orthorhombic Na3PSe4 (space group Pmn21, #31) (on the lattice of Ag3PSe4) was studied in GW (G0W0@r²SCAN), where its calculated bandgap equals 3.06 eV. Within HSE06 hybrid DFT, orthorhombic AlPO4 (space group Cmcm, #63) is found to have a calculated bandgap of 7.30 eV. As measured, AlPO4 (phase not stated) has an optical gap of 8.1 eV. cubic InNi2Sc (space group Fm-3m, #225) was studied in AM05+SOC, where its calculated bandgap equals 0.00 eV. rhombohedral ordered Bi2S1.5Se0.5Te (space group R3m, #160) was studied in vdW-DF3-opt2, where its calculated bandgap equals 0.22 eV. Within MS2, cubic BiCoTi (space group F-43m, #216) is found to have a calculated bandgap of 0.90 eV. SrCaY2Au4Zn4 (space group C2/m) (+2.4% biaxial strain in the (001) plane) was studied in DFT-LDA, where its calculated bandgap equals 0.00 eV. monoclinic CoFe2VTa2 (space group C2/m, #12) was studied in PBEsol+DMFT, where its calculated bandgap equals 0.00 eV. Within optB88-vdW, trigonal RbGeSbBr6 (space group P312, #149) (-1% uniaxial strain along [0001]) (remark: doubtful: it relaxed to a cell whose proportions differ from the given one's by over 8%) is found to have a calculated bandgap of 2.50 eV. Within r²SCAN+D3(BJ)-ATM, rock-salt CaO (space group Fm-3m) (-0.8% biaxial strain in the (111) plane) is found to have a calculated bandgap of 4.18 eV. Experimentally, unstrained CaO (Fm-3m) has a band gap of 7.0 eV. Within DFT (PBEsol), monoclinic CsH2PO3S (space group Cm, #8) is found to have a calculated bandgap of 4.56 eV. rhombohedral In2Ga3P2Bi3 (space group R3m, #160) was studied in TM, where its calculated bandgap equals 0.00 eV. Within PBE0, Sc2O2S (space group C2/c) is found to have a calculated bandgap of 4.48 eV. Within r²SCAN+SOC, trigonal GeSi6C (space group P3m1, #156) (on the lattice of SnSi6C) is found to have a calculated bandgap of 0.00 eV. Pb2SnF8 (space group C2/m) was studied in RS-DDH, where its calculated bandgap equals 7.35 eV. Within HSE06 hybrid DFT, LaPtPdIn (space group R3m) is found to have a calculated bandgap of 0.00 eV. Within mBJ, tetragonal LuSb2O4Cl (space group P4/mmm, #123) is found to have a calculated bandgap of 1.73 eV. Within HSE06 hybrid DFT, tetragonal Cu6PdRh (space group P4/mmm, #123) (on the lattice of RhNiCu6) is found to have a calculated bandgap of 0.00 eV. RuRh3Al4 (space group P4/mmm) was studied in HSE12, where its calculated bandgap equals 0.00 eV. monoclinic Pb2HgI4 (space group C2/m, #12) was studied in vdW-DF3-opt2, where its calculated bandgap equals 1.65 eV. trigonal CdRbSbCl6 (space group P312, #149) was studied in HSE06 hybrid DFT, where its calculated bandgap equals 4.35 eV. orthorhombic TeSe3O8 (space group Ama2, #40) (-2% uniaxial strain along [010]) was studied in SCAN+rVV10, where its calculated bandgap equals 3.36 eV. triclinic ordered YAl0.5In0.5Br4 (space group P-1, #2) (on the lattice of Y2AlInI8) was studied in GW (G0W0@r²SCAN), where its calculated bandgap equals 4.27 eV. ScBi3Se4Te2 (space group Cm) was studied in HSE06+D3(BJ), where its calculated bandgap equals 1.15 eV. tetragonal ordered CdSe0.25Te0.75 (space group P4/mmm, #123) was studied in HISS, where its calculated bandgap equals 0.00 eV.